DFT results

orthorhombic Ca2Au (Cmce), +0.5% uniaxial strain along [100] by DFT (r2SCAN) => longest Ca bond length in the first coordination shell 2.959 Å
rhombohedral Mo4Rh (R-3m) by vdW-DF-C09 (remark: doubtful: it includes the strain energy of another functional's geometry) => E_f 0.1 eV per atom
In2CS (I-42d) by DFT (PBEsol) => c13 70.28 GPa, c33 114.5 GPa, c44 53.39 GPa, Poisson's ratio (Voigt–Reuss–Hill average) 0.308, polycrystalline longitudinal elastic wave velocity vl 4.947 km s⁻¹, vt (polycrystal) 2.605 km s⁻¹
tetragonal Rb2PdF5 (P4/mmm), +2.4% biaxial strain in the (100) plane, other dimensions held by SevenNet-l3i5 (machine-learned potential) => lowest ω_opt(Γ) (< 0 if imaginary) 28.56 cm^-1
orthorhombic Mn2Co3Al (Cmmm), +0.75% biaxial strain in the (100) plane by MACE-MPA-0 (machine-learned potential) => strain energy per atom 1.365 meV per atom, mean in-plane normal stress in the tension-positive convention 2.440 GPa
CsKH4N2 (Pm) by hybrid DFT (HSE06) => calculated minimum direct band gap 3.242 eV
tetragonal Ba2Al4Si3As (P-4m2) by AM05 => calculated bandgap energy 0.0 eV
tetragonal IrCu7 (P4/mmm) by PET-OMAD-S (machine-learned potential) => bulk elastic modulus 171 GPa
trigonal Ti2SSe2Te (P3m1) by rVV10 => DOS within ~0.2 eV of EF 0.411 states/eV per atom, GH 20.86 GPa, Young's modulus E in the Hill approximation 52.55 GPa, c11 99.09 GPa, c12 26.50 GPa, c13 15.50 GPa
Zn2TiSe2S2 (Fmm2) by DFT (PBEsol) => bulk elastic modulus 36 GPa
cubic KNa2P (Fm-3m) by DFT (PBEsol) (remark: doubtful) => static εr 18
tetragonal NaMgBN2 (I-4m2) by DFT (PBEsol) => mean atomic volume 15 A^3/atom
HfCo2Ag (P4/mmm) by MS-B86bl => magnetic moment 0.2 μB/atom
LiNbO3-type ZnTiO3 (R3c) by mTASK => calculated minimum direct band gap 3.948 eV [observed: ZnTiO3 (R-3): band gap 3.1 eV]
rhombohedral NiCoS2 (R-3m) by DFT (PBEsol) (remark: without LO-TO splitting) => highest phonon wavenumber at q = 0 (without LO–TO splitting) 434 cm^-1
hexagonal TaWN2 (P-6) by DFT (PBEsol) => mean atomic volume 11 A^3/atom
tetragonal MgScZr2 (P4mm) by DFT (PBEsol) => Debye temperature from elastic wave velocities 302.2 K
orthorhombic MgAu2SiSe4 (Pmn21) by r²SCAN+rVV10+SOC => mean atomic volume 24 A^3/atom
Ca2Ag8ZnHg (P-6m2) by hybrid DFT (HSE06) => calculated bandgap energy 0.0 eV
TiMo3S6Te2 (P3m1) by rev-vdW-DF2 (remark: doubtful: it includes the strain energy of another functional's geometry) => E_f -0.9 eV per atom
orthorhombic W2InGaO8 (Imm2), at 6 GPa by DFT (PBEsol) => mean atomic volume 11 A^3/atom
hexagonal Ca3AgAl3Sn2 (P-62m) by PET-OMAD-S (machine-learned potential) => c44 45.23 GPa, Poisson's ratio (Voigt–Reuss–Hill average) 0.229, polycrystalline longitudinal elastic wave velocity vl 4.760 km s⁻¹, vt (polycrystal) 2.822 km s⁻¹, Debye temperature from elastic wave velocities 328.3 K
tetragonal Nb2MoRu (P4/mmm) by DFT (LDA) => DOS within ~0.2 eV of EF 0.445 states/eV per atom, average Fermi velocity 5.805 10⁵ m/s
hexagonal NbIrZn (P-62m) by DFT (PBEsol) => lowest ω_opt(Γ) (< 0 if imaginary) 45.21 cm^-1
monoclinic Ca2PbBr6 (C2/m) by MS1 => calculated bandgap energy 3.8 eV
La4SnGe3 (Cm) by DFT (r2SCAN) => E_f -0.9 eV per atom
Zr2Co (I4/mcm) by DFT (LDA) => mean atomic volume 17 A^3/atom [observed: volume 18.62 Å³/atom (diffraction)]
monoclinic Ga2Al4N5As (Cm) by HISS (remark: doubtful) => calculated bandgap energy 0.6 eV
rhombohedral MgZrN2 (R-3m) by AM05 => calculated bandgap energy 1.0 eV
trigonal Sn4Zn2S3Se3 (P3m1) by DFT (r2SCAN) => mh* (harmonic average over directions) 0.390 m_e
triclinic AlClIBr (P1) by rVV10 => mean atomic volume 29 A^3/atom
orthorhombic AgAuO2 (Cmcm), on the lattice of NaAuO2 by hybrid DFT (HSE06) => calculated minimum direct band gap 2.309 eV